| crystal | symmetry | case | method | remark | result | experiment |
|---|---|---|---|---|---|---|
| calcium titanium tin oxide (Ca₂TiSnO₆) | Pmm2, No. 25 | at 4 GPa | PBEsol | - | volume per atom 12 A^3/atom | - |
| copper zinc oxide (CuZn₅O₆) | P3m1, No. 156 | - | MACE-MPA-0 (machine-learned potential) | - | Voigt–Reuss–Hill shear modulus 33.58 GPa; Hill Young's modulus EH 92.70 GPa; elastic tensor component C11 181.9 GPa; elastic tensor component C12 115.0 GPa; elastic tensor component C13 95.52 GPa; elastic tensor component C33 187.3 GPa | - |
| yttrium scandium indium nitride (YSc₂In₂N₅) | Imm2, No. 44 | - | WC | doubtful | hole effective mass mh* harmonically averaged over directions 0.460 m_e | - |
| zirconium niobium nitride (ZrNbN₂) | P4/mmm, No. 123 | - | PBEsol | - | calculated density 7.914 g/cm3; average nearest-neighbor distance ⟨dNN⟩ 2.231 Å; lattice parameter a 3.156 Å; c 4.470 Å; average Nb-site bond length (6 nearest neighbors) 2.233 Å | - |
| 1T-HfS₂ | P-3m1, No. 164 | +1.5% biaxial strain in the (0001) plane | LDA | - | hole effective mass mh* harmonically averaged over directions 0.621 m_e; E_strained − E_unstrained 4.637 meV/atom; mean in-plane normal stress in the tension-positive convention 2.514 GPa | - |
| ZrHfSe4 | P-4m2 | - | r2SCAN | - | theoretical band gap Eg 0.6 eV | - |
| calcium zinc phosphide (CaZn₂P₂) | P-3m1, No. 164 | +2% biaxial strain in the (0001) plane, other dimensions held | SCAN | - | theoretical minimum direct band gap 1.157 eV | - |
| 4H-Ge | - | - | GFN1-xTB (tight binding) | - | incompressibility 70 GPa | Ge (Fd-3m): bulk modulus = 77 GPa (experimental reference value) |
| CrB-type YSi | - | - | PBE | - | volume per atom 22 A^3/atom | - |
| W3MoS8 | P-6m2 | +2.25% biaxial strain in the (0001) plane, other dimensions held | GFN1-xTB (tight binding) | - | theoretical band gap Eg 0.4 eV | Mo0.25W0.75S2 (alloy, P63/mmc): band gap = 2.27 eV (1 layer, 300 K, scanning tunnelling spectroscopy) |
| alpha-CsCl | Pm-3m, No. 221 | +1.5% biaxial strain in the (111) plane, other dimensions held | PBEsol | - | average nearest-neighbor distance ⟨dNN⟩ 3.526 Å; minimum distance from Cs to its nearest neighbors 3.526 Å; longest Cs–neighbour distance in the first coordination sphere 3.573 Å | - |
| orthorhombic-II ZrO₂ | - | - | PET-OMat-S (machine-learned potential) | - | volume per atom 10 A^3/atom | ZrO2 (P21/c): volume = 11.70 Å³/atom (diffraction) |
| Cd₃Zn₃SSe₅ | P3m1, No. 156 | - | HSE06 | - | theoretical minimum direct band gap 1.900 eV | - |
| In₄Se₃S | - | 2D form | LDA | doubtful | IP 6.2 eV | - |
| WMoNbO9 | P4mm | - | PBEsol | - | average DOS within approximately ±0.4 eV of the Fermi level 0.327 states/eV per atom | - |
| tin titanium carbide (SnTiC₂) | R-3m, No. 166 | - | PBE | - | average DOS within approximately ±0.2 eV of the Fermi level 0.207 states/eV per atom; mean Fermi speed 5.030 10⁵ m/s | - |
| tungsten molybdenum nitride (W₃Mo₅N₈) | P-3m1, No. 164 | at 6 GPa | r2SCAN | - | dilatation ΔV/V -1.527 % | - |
| Cd₂SSe | P4/mmm, No. 123 | - | PW91 | - | volume per atom 22 A^3/atom | - |
| D03 Fe3Ga | Fm-3m | - | PBEsol | without LO-TO splitting | highest Γ-point phonon frequency 286 1/cm | - |
| vanadium tungsten titanium oxide (VWTi₂O₈) | Pmmm, No. 47 | on the lattice of HfWTi2O8 | LDA | - | largest on-site spin moment 1.218 μB | - |
| MnBi₂P₂I₂ | R-3m, No. 166 | - | LDA (VWN) | - | net magnetic moment μ 0.7 Bohr magnetons per atom | - |
| In2GaAlP4 | R3m | - | PBE | - | lattice parameter a 4.051 Å; c 39.79 Å; calculated density 3.967 g/cm3; average nearest-neighbor distance ⟨dNN⟩ 2.430 Å | - |
| titanium nitride (TiN) | - | - | PBEsol | without LO-TO splitting | highest Γ-point phonon frequency 535 1/cm | - |
| intermetallic Mg₂TlAl | F-43m, No. 216 | - | r2SCAN | - | formation energy per atom 0.2 eV atom⁻¹ | - |